Calculated properties

- In6AsP2Sb3 in P31m, (10-10) surface, 6.7 Å film: GGA-PBE mean distance to the nearest neighbour 2.650 Å, distance between the film's outermost nuclei 5.276 Å, shortest distance between two atoms 2.536 Å
- PtPdGeSi in Pmn21, No. 31, (100)-oriented surface, 3.6-Å-thick slab: r²SCAN (remark: doubtful: it includes the strain energy of another functional's geometry) surface energy 1.0 J/m2
- InAl2N3 in P3m1, (11-20) surface, 6.5 Å film: HSE06@PBE electron affinity 3.9 eV
- RbTlO in P4/nmm, No. 129, N replacing O, 1 in every 8 substituted: PBE0@PBE (remark: doubtful) net spin moment of the cell 1 μB
- ScInO3 in R-3, No. 148, (0001)-oriented surface, 14.2-Å-thick slab: r²SCAN ionization energy 6.4 eV
- LiFeP in P4/nmm, No. 129, (100)-oriented surface, 7.3-Å-thick slab: r²SCAN (remark: doubtful) calculated band gap 0.0 eV
- bcc Cr, (111)-oriented surface, 4.1-Å-thick slab: r²SCAN density of states within about 0.2 eV of the Fermi level 0.733 states/eV per atom
- CoCuAl2 in P4/mmm, No. 123, neutral antisite Cu on the Co sublattice, relative to the pure elements, supercell of 32 atoms: r²SCAN (remark: doubtful: it includes the strain energy of another functional's geometry) formation energy 0.8 eV
- TiWN in P3m1, No. 156: r²SCAN density of states within about 0.4 eV of the Fermi level 0.412 states/eV per atom
- TiO in P-62m, (10-11) surface, 4.7 Å film: r²SCAN work function 3.3 eV; vs lab value: TiO (phase not stated): work function = 4.7 eV (photoemission spectroscopy)
- IrCo6 in R-3, (10-11) surface, 4.2 Å film: GGA-PBEsol work function 4.4 eV
- Al4AsSb3 in Cm, No. 8, (010)-oriented surface, 4.3-Å-thick slab: HSE03 electron affinity 3.6 eV
- Pb5S4Se in I4/mmm, No. 139: PET-MAD-S 1.6 (machine-learned potential) bulk modulus 54 GPa
- CaPd2P2 in I4/mmm, (100) surface, 6.2 Å film: GGA-PBE work function 3.8 eV
- antifluorite Na2Te, (111)-oriented surface, 8.4-Å-thick slab: GGA-PBE electron affinity 1.9 eV
- CoNiSi4 in P4/mmm, Mn substituting for Co, 1 in 4: revPBE density of states within about 0.4 eV of the Fermi level 0.296 states/eV per atom
- Ca2Si3C in R32, No. 155, Cl replacing C, 1 in every 4 substituted: GGA-PBEsol density of states within about 0.4 eV of the Fermi level 0.342 states/eV per atom
- TiBr4 in C2/c, No. 15: LDA volume 27 Å³/atom; vs lab value: TiBr4 (Pa-3): volume = 35.67 Å³/atom (diffraction)
- wurtzite MgTe, (11-20)-oriented surface, 11.4-Å-thick slab: GGA-PBEsol ionization energy 5.9 eV
- Mn5O8 in C2/m: r2SCAN+rVV10 largest spin moment on one atom 3.773 μB; vs lab value: ordered moment = 2.4 μB (for Mn, 9 K, neutron powder diffraction)
- TiVSi2 in Immm: RPBE (remark: doubtful: it includes the strain energy of another functional's geometry) formation energy -0.4 eV/atom
- tetradymite-type Bi2Te2Se in R-3m, No. 166, nanosheet, 1 monolayer: vdW-DF2 electron affinity 4.9 eV
- WTeMo2O12 in P4: SevenNet-l3i5 (machine-learned potential) highest zone-centre vibration of the computed cell 1012 cm⁻¹
- SnSiGe2O8 in P-1, No. 2: SevenNet-0 (machine-learned potential) volume 10 Å³/atom